Calculated properties

PW91 gives KO₃Ta in #63 a calculated band gap of 4.06 eV. In experiments on KO3Ta (Pm-3m), the band gap is 3.6 eV (n-type).
WC predicts that CaBi2 in Cmcm has a calculated band gap of 0.00 eV. Experimentally, CaBi2 (Cmcm) has a band gap of 0 eV (a metal, no gap).
optB86b-vdW gives NiPdPtRu in #47 a calculated band gap of 0.00 eV.
DFT (PBE) predicts that AuCu9Ga2 in P3m1 (-0.8% biaxial strain in the (0001) plane) has a calculated band gap of 0.00 eV.
DFT (PBE) gives monoclinic AlNbO4 in C2/m a calculated band gap of 3.61 eV.
DFT (PBEsol) predicts that GaInN₂ in #8 (ε_[100] = +3%, uniaxial) has a calculated band gap of 0.20 eV. As measured, In0.5Ga0.5N (alloy, wurtzite, P63mc) has a band gap of 1.75 eV (film, 295 K, optical absorption).
DFT (r2SCAN) predicts that O₈TiZr₃ in #47 has a calculated band gap of 2.11 eV.
revPBE+D3(BJ)-ATM gives rock-salt LaSb a calculated band gap of 0.00 eV. In experiments on LaSb (Fm-3m), the band gap is 0 eV (NaCl type, a metal, no gap).
GW (G0W0@PBEsol) gives S₂W in #194 (biaxially strained by -1% in the (0001) plane) a calculated band gap of 1.36 eV. In the lab, unstrained S2W (P63/mmc) shows a band gap of 1.38 eV.
DFT (PBE) predicts that InO₃Sc in #155 has a calculated band gap of 2.75 eV.
DFT (PBEsol) gives Ge₂Pd₅Ru₂Si₂ in #156 a calculated band gap of 0.00 eV.
DFT (PBEsol) gives B₂PrRu₃ in #191 (biaxially strained by -1% in the (0001) plane) a calculated band gap of 0.00 eV.
DFT (LDA) gives Co₅Fe₄Pt in #65 (ε_[001] = -1%, uniaxial) a calculated band gap of 0.00 eV.
r2SCAN+rVV10 predicts that AgInNi in #194 has a calculated band gap of 0.00 eV.
DFT (PBEsol) predicts that In3AlO6 in R3 has a calculated band gap of 1.43 eV.
HSEsol predicts that an ultrathin sheet of BN (biaxial in-plane strain ε = +1.5%) has a calculated band gap of 5.81 eV.